formula & space group & case & functional & remark & result & expt. \\
\hline
2H delafossite AuAlO2 & - & in the InAlO2 lattice & DFT (LDA) & - & computed smallest direct gap 1.644 eV & - \\
TiMnRhSn & F-43m & - & DFT-HSE06 & - & volume 14.6 Å³/atom & - \\
monoclinic Cu2ZrSe3 & C2/m, no. 12 & - & HISS+SOC & - & computed band gap 1.30 eV & - \\
cubic Ti3InO & Pm-3m, no. 221 & - & DFT-PBEsol & - & lattice constant a 4.154 Å; density 6.359 g/cm³; mean distance to the nearest neighbour 2.249 Å; mean distance from O to its 6 nearest neighbours 2.077 Å & - \\
trigonal ZnH2CdO2Cl2 & P3m1, no. 156 & - & DFT-r2SCAN & - & density 4.203 g/cm³; mean distance to the nearest neighbour 1.685 Å; lattice constant a 3.509 Å; lattice constant c 10.47 Å; mean distance from the Zn site to its 3 nearest neighbours 2.158 Å & - \\
orthorhombic In2GaBP3Sb & Amm2, no. 38 & - & LDA (VWN) & doubtful: it includes the strain energy of another functional's geometry & energy of mixing from In3BP3Sb and Ga3BP3Sb in the Amm2 structure 28.13 meV/atom & - \\
CrB-type yttrium monosilicide & - & (100) in-plane biaxial strain of +3%, no out-of-plane cell relaxation & TPSS & - & computed band gap 0.00 eV & unstrained YSi (Cmcm): band gap = 0 eV (metallic, no gap) \\
tetragonal CaRh4P3 & P4/mmm, no. 123 & - & DFT-r2SCAN & - & volume 15.0 Å³/atom & - \\
hexagonal Ca3Mg & P-6m2, no. 187 & - & DFT-HSE06 & - & volume 39.3 Å³/atom & - \\
rhombohedral Li3MgZn6Al2 & R3m, no. 160 & - & DFT-PBEsol & - & bulk modulus 61 GPa & - \\
trigonal Rb3HCl2 & P-3m1, no. 164 & - & PET-MAD-S 1.6+D3(BJ) (machine-learned potential) & - & shear modulus (Hill average) 8.61 GPa; Young's modulus (Hill average) 21.63 GPa; elastic constant C11 25.62 GPa; elastic constant C12 7.88 GPa; elastic constant C13 11.63 GPa; elastic constant C33 19.62 GPa & - \\
permingeatite (Cu3SbSe4) & - & - & DFT-PBEsol & - & volume 22.1 Å³/atom & volume = 22.59 Å³/atom (diffraction) \\
MoRuRhPt & Pmmm & - & DFT-HSE06 & - & volume 14.1 Å³/atom & - \\
tetragonal WPtCu & I4mm, no. 107 & - & DFT-PBEsol & doubtful & Drude plasma energy (along c) 4.105 eV & - \\
monoclinic Hf4Ta2Nb2SiGe3 & C2, no. 5 & - & DFT-PBEsol & doubtful: it relaxed to a cell whose proportions differ from the given one's by over 8% & density of states within about 0.4 eV of the Fermi level 0.483 states/eV per atom; highest zone-centre vibration of the computed cell 359.0 cm⁻¹; energy of mixing from Hf2TaNbGe2 and Hf2TaNbSi2 in the Immm structure -0.309 meV/atom & - \\
tetragonal Mg5PdSn & P4/mmm, no. 123 & - & PET-MAD-S 1.6 (machine-learned potential) & - & energy of formation -0.32 eV/atom & - \\
tetragonal MgHfN2 & I4_1/amd, no. 141 & - & PET-MAD-S 1.6 (machine-learned potential) & - & energy relative to the R-3m structure -15.15 meV/atom & - \\
ScInN2 & P3m1 & - & DFT-PBEsol & - & bulk modulus 139 GPa & - \\
Sr2TiAlO6 & Fm-3m & - & rSCAN & doubtful: it includes the strain energy of another functional's geometry & energy of formation -3.22 eV/atom & - \\
ZnAl4As4S & R3m & - & DFT-PBEsol & without LO-TO splitting & top optical phonon 442 cm-1 & - \\
tetragonal NbNiCu2 & P4mm, no. 99 & in the MoNiCu2 lattice & DFT-r2SCAN & - & density of states within about 0.2 eV of the Fermi level 0.594 states/eV per atom; mean Fermi velocity 4.466 10⁵ m/s & - \\
monoclinic PtI2Br2 & P2/m, no. 10 & - & TASK & - & density of states within about 0.2 eV of the Fermi level 0.645 states/eV per atom & - \\
tetragonal Ni6GaAs & P4/mmm, no. 123 & - & rev-vdW-DF2 & - & density of states within about 0.2 eV of the Fermi level 0.707 states/eV per atom & - \\
tetragonal MgNbCo2 & P4/mmm, no. 123 & - & AM05 & without LO-TO splitting & top optical phonon 318 cm-1 & - \\
tetragonal Mg2SiSe4 & I-42m, no. 121 & - & DFT-PBEsol & - & computed band gap 2.60 eV & - \\
MnInCd & Pmmm & - & DFT-r2SCAN & - & density of states within about 0.4 eV of the Fermi level 0.463 states/eV per atom; highest zone-centre vibration of the computed cell 219.7 cm⁻¹; largest spin moment on one atom 3.910 μB & - \\
rhombohedral SrBa3S4 & R-3m, no. 166 & in the SrPb3S4 lattice & DFT-r2SCAN & without LO-TO splitting & top optical phonon 297 cm-1 & - \\
orthorhombic Sn2PbSiO8 & Cmmm, no. 65 & - & DFT-r2SCAN & - & hole mass (harmonic mean over directions) 1.702 m_e; shear modulus (Hill average) 101.0 GPa; Young's modulus (Hill average) 260.8 GPa; Poisson's ratio (Hill average) 0.292; longitudinal speed of sound in a polycrystal 6.849 km/s & - \\
rhombohedral PdPtF6 & R-3, no. 148 & uniaxial strain ε = +1% along [0001] & DFT-HSE06 & doubtful: it relaxed to a cell whose proportions differ from the given one's by over 8% & volume 14.6 Å³/atom & unstrained PdPtF6 (R-3): volume = 13.11 Å³/atom (diffraction) \\
ScTaAl4 & F-43m & - & MS1 & - & density of states within about 0.2 eV of the Fermi level 0.253 states/eV per atom & - \\
trigonal Cd2Zn2SeTe3 & P3m1, no. 156 & - & DFT-r2SCAN & - & hole mass (harmonic mean over directions) 0.263 m_e & - \\
cubic LuCu4Au & F-43m, no. 216 & - & DFT-HSE06 & - & energy of formation -0.34 eV/atom & - \\